First-principles data

[LDA] ScInAlN₃ (space group P3m1, no. 156), neutral indium-on-aluminum antisite defect, 24-atom cell: theoretical widest gap near the Fermi level = 1.547 eV, theoretical gap between filled and empty levels = 1.547 eV
[HSE03] In2Al2As3P (space group Fmm2): theoretical widest gap near the Fermi level = 1.528 eV, theoretical gap between filled and empty levels = 1.528 eV
[LDA] RbPb₂I₅ (space group I4/mcm, no. 140): theoretical widest gap near the Fermi level = 1.646 eV, theoretical gap between filled and empty levels = 1.646 eV
[PBE] WSeS (space group P6̄m2, no. 187), arsenic-on-sulfur substitution (site 1 of 2), 1 in 12: theoretical widest gap near the Fermi level = 0.329 eV, theoretical gap between filled and empty levels = 0.000 eV; vs lab value: WSeS (P3m1): optical gap 1.9 eV (film, 1 layer, 0 K, photoluminescence)
[B3LYP] monoclinic ZnWO₄: theoretical widest gap near the Fermi level = 4.593 eV, theoretical gap between filled and empty levels = 4.593 eV
[PBE] ordered Rb₀.₅K₀.₅AsF₆ (space group P1̄, no. 2), silicon-on-arsenic substitution, 1 in 4: theoretical widest gap near the Fermi level = 5.095 eV, theoretical gap between filled and empty levels = 0.000 eV
[HSE06] Bi3TeSe2 (space group P3m1), neutral Bi vacancy (site 6 of 6), 36-atom cell: theoretical widest gap near the Fermi level = 0.267 eV, theoretical gap between filled and empty levels = 0.000 eV
[HSE06+D3(BJ)] rhombohedral NaNbO₃ (space group R3c, no. 161), phosphorus-on-oxygen substitution, 1 in 18: theoretical widest gap near the Fermi level = 0.801 eV, theoretical gap between filled and empty levels = 0.000 eV; vs lab value: undoped NaNbO3 (Pbcm): band gap 3.4 eV (approximate typical value)
[rev-vdW-DF2] paraelectric SbSI, selenium-on-iodine substitution, 1 in 8: theoretical widest gap near the Fermi level = 1.240 eV, theoretical gap between filled and empty levels = 0.000 eV; vs lab value: undoped SbSI (paraelectric orthorhombic Pnma): band gap 1.89 eV (single crystal, 300 K, optical absorption spectroscopy)
[r2SCAN+rVV10] Mo4S3Te5 (space group Cm): theoretical widest gap near the Fermi level = 0.617 eV, theoretical gap between filled and empty levels = 0.617 eV
[LDA] MgZn₂Se₃ (space group P3m1, no. 156), neutral vacancy on the magnesium sublattice, 24-atom cell (remark: doubtful: the moment doesn't fit the electron count, so bands are partly filled on this k-mesh): theoretical widest gap near the Fermi level = 1.180 eV, theoretical gap between filled and empty levels = 0.000 eV
[LDA] ordered MgGe₀.₅Si₀.₅N₂ (space group P2₁, no. 4), neutral vacancy on the magnesium sublattice (site 1 of 2), 32-atom cell: theoretical widest gap near the Fermi level = 3.048 eV, theoretical gap between filled and empty levels = 0.000 eV